orthorhombic InAlPBi (space group Pmm2, No. 25) | PBE | heat of formation: -0.10 eV atom⁻¹
orthorhombic CSi2O6 (space group C222, No. 21) | SCAN (remark: doubtful: it includes the strain energy of another functional's geometry) | heat of formation: -2.31 eV atom⁻¹
orthorhombic Cd2MgO3 (space group Cmc21, No. 36) | MACE-MPA-0 (machine-learned potential) | heat of formation: -1.68 eV atom⁻¹
trigonal ReNbS3Se (space group P3m1, No. 156) | MACE-MPA-0 (machine-learned potential) (remark: doubtful: it includes the strain energy of another functional's geometry) | heat of formation: -0.58 eV atom⁻¹
tetragonal VTaSe5 (space group I4mm, No. 107) | r²SCAN (remark: doubtful: it includes the strain energy of another functional's geometry) | heat of formation: -0.29 eV atom⁻¹
trigonal YGaSb2 (space group P3m1, No. 156) | LDA | heat of formation: -0.23 eV atom⁻¹
hexagonal AlHf6SiC4 (space group P-6m2, No. 187) | PBEsol (remark: doubtful: it includes the strain energy of another functional's geometry) | heat of formation: -0.96 eV atom⁻¹
CoPt (space group Pm-3m) | PBE | heat of formation: 0.10 eV atom⁻¹ [measured: CoPt (P4/mmm): formation enthalpy -25 kJ/mol (thermochemical compilation)]
orthorhombic SnCuO2 (space group Imma, No. 74) | PBE+D3(BJ) (remark: not the ground state) | heat of formation: -0.78 eV atom⁻¹
tetragonal SnHfPb2O6 (space group P4/mmm, No. 123) | PBE (remark: doubtful: it includes the strain energy of another functional's geometry) | heat of formation: -1.86 eV atom⁻¹
HfVSe4 (space group Cmmm) | PBEsol | heat of formation: -0.82 eV atom⁻¹
monoclinic Sn4Pb2SSe5 (space group Cm, No. 8) | MACE-MPA-0 (machine-learned potential) | heat of formation: -0.47 eV atom⁻¹
trigonal Zr3CN2 (space group P-3m1, No. 164) | PBE (remark: doubtful: it includes the strain energy of another functional's geometry) | heat of formation: -1.52 eV atom⁻¹
tetragonal ScYN2 (space group P4/mmm, No. 123) | SevenNet-0 (machine-learned potential) | heat of formation: -1.78 eV atom⁻¹
hexagonal Co4GeSn (space group P-6m2, No. 187) | MACE-MPA-0 (machine-learned potential) | heat of formation: 0.05 eV atom⁻¹
Ga4PAs2Sb (space group Cm) | PET-MAD-S 1.6+D3(BJ) (machine-learned potential) | heat of formation: -0.37 eV atom⁻¹
orthorhombic In3P2As (space group C2221, No. 20) | PET-OMat-S (machine-learned potential) | heat of formation: -0.23 eV atom⁻¹
ScNaZr2O6 (space group I-42m) | optB88-vdW (remark: doubtful: it includes the strain energy of another functional's geometry) | heat of formation: -3.39 eV atom⁻¹
MnCo2Al (space group I4/mmm) | PBEsol (remark: doubtful) | heat of formation: -0.29 eV atom⁻¹ [measured: MnCo2Al (alloy, Pm-3m): formation enthalpy -110.4 kJ/mol, or -0.2861 eV/atom (298 K, high-temperature direct synthesis calorimetry)]
hexagonal In2PCl (space group P-6m2, No. 187) | rev-vdW-DF2 | heat of formation: -0.26 eV atom⁻¹
tetragonal MgHg2S2Se (space group I-4m2, No. 119) | PBE+D3(BJ) | heat of formation: -0.64 eV atom⁻¹
tetragonal Ru2CaP2 (space group I4/mmm, No. 139) | PET-OMat-S (machine-learned potential) | heat of formation: -0.91 eV atom⁻¹
cubic SnTiBa2O6 (space group Fm-3m, No. 225) | MACE-MPA-0+D3(BJ) (machine-learned potential) | heat of formation: -2.89 eV atom⁻¹
trigonal ReTaS3Se (space group P3m1, No. 156) | PBE+D3(BJ) | heat of formation: -0.75 eV atom⁻¹
monoclinic Al8P7As (space group Cm, No. 8) | PBEsol | heat of formation: -0.27 eV atom⁻¹
B1 beryllium sulfide | PET-OMAD-S+D3(BJ) (machine-learned potential) | heat of formation: -0.73 eV atom⁻¹ [measured: BeS (F-43m): formation enthalpy -233 kJ/mol (298 K, thermochemical tables)]
GaB2PAs2 (space group P3m1) | r²SCAN | heat of formation: -0.14 eV atom⁻¹
orthorhombic Ni2Pt2Co (space group Imm2, No. 44) | PBE (remark: doubtful: it includes the strain energy of another functional's geometry) | heat of formation: -0.02 eV atom⁻¹
Yb3SnO (space group Pm-3m) | SevenNet-l3i5 (machine-learned potential) | heat of formation: -1.79 eV atom⁻¹
tetragonal AuInO (space group P4/mmm, No. 123) | MACE-MPA-0 (machine-learned potential) | heat of formation: -0.03 eV atom⁻¹
FeCoB2 (space group Amm2) | SevenNet-0 (machine-learned potential) | heat of formation: -0.41 eV atom⁻¹
BaHfGe (space group P4/nmm) | PBE | heat of formation: -0.41 eV atom⁻¹